DFT results

N12 predicts that a tetragonal Hf$_{5}$NbFe$_{4}$(101) slab (P4/mmm) (9.2 Å slab) (remark: doubtful: it includes the strain energy of another functional's geometry) has a surface formation energy of 2.85 J/m².
MACE-MPA-0 (machine-learned potential) gives the Ga$_{\mathrm{Sn}}$ defect (site 1 of 3) in orthorhombic AuSn$_{4}$Sb$_{3}$ (Pmn2$_{1}$) (1 of 16 replaced) a substitutional energy of -0.15 eV.
WC gives the (010) surface of RhCo4Pt3 (C2/m) (5.3 Å film) (remark: doubtful: it includes the strain energy of another functional's geometry) a surface formation energy of 2.68 J/m².
DFT-PBEsol gives Y4Co4InGa (C2) a mixing energy relative to Y$_{2}$Co$_{2}$Ga and Y$_{2}$Co$_{2}$In in the C2/c structure of 4.146 meV atom⁻¹, a ν (Hill average) of 0.326, a polycrystalline P-wave velocity of 4.639 km/s, a transverse sound velocity v$_{t}$ of the polycrystalline aggregate of 2.359 km/s and a Debye temperature (elastic) of 298.1 K.
DFT-r2SCAN gives the Sn$_{\mathrm{As}}$ defect in orthorhombic NaCdAs (Pnma) (Sn doping level: 6.25%) (remark: doubtful: the k-mesh, or the interpolation on it, may be too coarse) a cell parameter a of 7.573 Å, a lattice constant b of 4.464 Å and a c-axis length of 8.124 Å.
DFT-r2SCAN gives the Bi$_{\mathrm{S}}$ defect (site 3 of 3) in orthorhombic Cu$_{3}$SbS$_{4}$ (Pmn2$_{1}$) (1 of 16 replaced) an average DOS within approximately ±0.4 eV of the Fermi level of 0.386 states/eV per atom.
HISS gives a sheet of ScOCl (Pmmn) (3 layers) an E$_{vac}$ − E$_{CBM}$ of 3.07 eV.
DFT-r2SCAN predicts that the V$_{\mathrm{Pd}}^{0}$ defect in tetragonal Mn$_{3}$Pd$_{4}$Zn (I4/mmm) (simulation box of 32 atoms) has an average displacement of first-nearest-neighbor atoms away from the defect site of -0.032 Å and a maximum host-atom displacement Δr$_{max}$ of 0.091 Å.
OFR2 predicts that tetragonal Nb$_{3}$Au$_{2}$ (I4/mmm) has an average DOS within approximately ±0.4 eV of the Fermi level of 0.662 states/eV per atom.
DFT-HSE06 gives the Mg$_{\mathrm{Sc}}$ defect (next to 2 As, 3 P and 1 Sb) in triclinic Sc$_{6}$P$_{3}$As$_{2}$Sb (P-1) (1 of 18 replaced) an average DOS within approximately ±0.4 eV of the Fermi level of 0.125 states/eV per atom.
RS-DDH predicts that the Ge$_{\mathrm{Te}}$ defect in zinc blende MgTe (1 of 16 replaced) (remark: doubtful: the run may have ended in a false, metastable or unconverged electronic or spin state) has a calculated largest spacing between adjacent energy levels near the Fermi level of 1.359 eV. In experiments on undoped MgTe (F-43m), the band gap is 3.6 eV.
DFT-PBEsol gives the Cu$_{\mathrm{Ni}}$ defect (next to 8 Ni and 4 V) in tetragonal V$_{4}$Ni$_{5}$ (I4/mmm) (1 of 15 replaced) a substitutional energy of 0.49 eV.